Task: estimate the HSEsol result for Co4 Pd1(11-20) (R-3m) (film thickness 5.1 Å) (remark: doubtful: the cells may be in different spin or electronic states, so their differences needn't come from the stated change).
Answer: net moment 1.70 μB/atom

Task: estimate the MS0 result for Au1 Ca2 Pd1 (P2₁/m) (remark: doubtful: it includes the strain energy of another functional's geometry).
Answer: energy of formation -0.75 eV/atom

Task: estimate the r2SCAN result for Dy1 Ir2 Si2 (I4/mmm).
Answer: density of states within about 0.4 eV of the Fermi level 0.501 states/eV per atom, spin polarisation near the Fermi level -43.98 % and largest spin moment on one atom 4.631 μB
In the lab, it shows an ordered moment of 10 μB (for Dy, neutron diffraction and Mössbauer study).

Task: estimate the r²SCAN+D3(BJ) result for Br2 I2 Pt1 (C2/m).
Answer: lattice constant a 8.309 Å, lattice constant b 9.108 Å and lattice constant c 3.973 Å